First-principles data

Crystal	Space group	System	Method	Remark	Result	measured
Rb2AuBr	P4/mmm, tetragonal	-	HSE12s	-	calculated electronic band gap 1.72 eV	-
Pb5S4Se	C2/m, monoclinic	-	DFT (r2SCAN)	doubtful	effective mass of electrons 0.17 m0	-
BaSrAu2Si4P6	Pm, monoclinic	-	DFT-PBEsol	-	directional harmonic mean hole mass ⟨1/mh*⟩⁻¹ 0.409 m0; GH 21.60 GPa; isotropic Young's modulus in the Voigt–Reuss–Hill (VRH) scheme 55.55 GPa; highest Γ-point phonon frequency of the simulation cell 497.6 cm^-1; enthalpy of mixing ΔH_mix from the P21/m end members BaAuSi2P3 and SrAuSi2P3 1.949 meV/atom; Voigt-Reuss-Hill Poisson ratio ν_VRH 0.286	-
LiCuAl2SeTe3	P1	-	CAM-B3LYP	-	polycrystalline transverse sound velocity 2.312 km s⁻¹; Debye temperature from elastic constants 254.5 K	-
Ca2PtPd	P4/mmm, tetragonal	-	hybrid DFT (HSE06)	-	lowest zone-center optical phonon frequency (negative if imaginary) 67.54 cm^-1	-
anti-CdI2-type dititanium monoxide	-	under +1.5% shear between [11-20] and [1-100]	GFN1-xTB (tight binding)	-	lowest zone-center optical phonon frequency (negative if imaginary) 155.9 cm^-1	-
NbW	Cmmm, orthorhombic	at p = 7.5 GPa	DFT (r2SCAN)	-	longest Nb–neighbour distance in the first coordination sphere 2.768 angstrom; volume change -2.864 %	-
distrontium stannate	Cmce, orthorhombic	at p = 10 GPa	hybrid DFT (HSE06)	-	longest O–neighbour distance in the first coordination sphere 2.032 angstrom; volume change -6.680 %	-
Nb6TeSe	Pm-3, cubic	-	DFT (LDA)	-	formation enthalpy -0.23 eV atom⁻¹	-
SrSnSe2	R-3m	-	DFT (LDA)	-	cell volume per atom 27.7 Å³ per atom	-
K2PdSe2	Immm, orthorhombic	-	GLLB-SC	-	calculated electronic band gap 1.59 eV	-
H2CdO2	Cm	+3% biaxial strain in the (001) plane	DFT-PBEsol	without LO-TO splitting	highest phonon wavenumber at q = 0 (without LO–TO splitting) 3631 cm^-1	unstrained H2CdO2 (P-3m1): highest zone-centre phonon 3607 cm⁻¹ (powder, infrared absorption)
In7N2P4As	R3m	-	PET-OMat-S (machine-learned potential)	-	cell volume per atom 23.8 Å³ per atom	-
Mg4S2SeTe	Amm2, orthorhombic	-	WC	-	formation enthalpy -1.19 eV atom⁻¹	-
zincblende zinc monosulfide	-	+2% (110) biaxial strain, out-of-plane dimension fixed	DFT (r2SCAN)	-	avg. NN distance rNN 2.358 angstrom; minimum first-shell distance around S 2.358 angstrom; longest S–neighbour distance in the first coordination sphere 2.370 angstrom	-
LaYCu2O4	P-3m1	1 + 1 superlattice	hybrid DFT (HSE06)	-	calculated electronic band gap 3.94 eV	-